DFT results

ordered Hf0.5Zr0.5GeO4 (space group I-4), gallium substituting for germanium (site 2 of 2), 12.5% Ga doping
functional: r²SCAN
lattice parameter a: 4.875 angstrom
cell length c: 10.53 angstrom
⟨d_NN⟩ (dopant site, 4-fold coordination): 1.857 angstrom
change in average atomic volume: 0.498 %

1T-PtSe2 (space group P-3m1), two-dimensional (2D) nanosheet, 5-layer
functional: DFT-LDA
remark: doubtful
electronic density of states near the Fermi level (within about 0.2 eV): 0.216 states/eV per atom

ScInN2 (space group C2/m)
functional: GGA-PBE
remark: doubtful
harmonic mean of the directional hole effective masses: 0.616 m₀

ordered InTe0.25Se0.25S0.5 (space group Cm), two-dimensional (2D) nanosheet, layer number N = 1
functional: vdW-DF-cx
formation energy: -0.44 eV/atom

Ge1 N4 Si2 (space group Pm)
functional: HSE06@PBE
calculated largest E_g near the Fermi energy: 5.207 eV
calculated electronic gap between occupied and empty levels: 5.207 eV

ordered MgS0.25Se0.75 (11-20) surface (space group P-6m2), 11.1 Å thick film
functional: GGA-PBEsol
valence band maximum below the vacuum level: 5.41 eV

β-quartz GeO2 (space group P6222)
functional: revPBE
atomic volume: 17.4 Å3/atom
measured: GeO2 (P42/mnm): volume = 9.23 Å³/atom (diffraction)

Se8 Sn3 Zr1 (space group P-3m1)
functional: PET-MAD-S 1.6+D3(BJ) (machine-learned potential)
G_VRH: 19.49 GPa
Young's modulus E in the Hill approximation: 49.48 GPa
elastic stiffness constant C11: 102.5 GPa
elastic stiffness constant C12: 35.55 GPa
elastic stiffness constant C13: 13.91 GPa
elastic stiffness constant C33: 37.39 GPa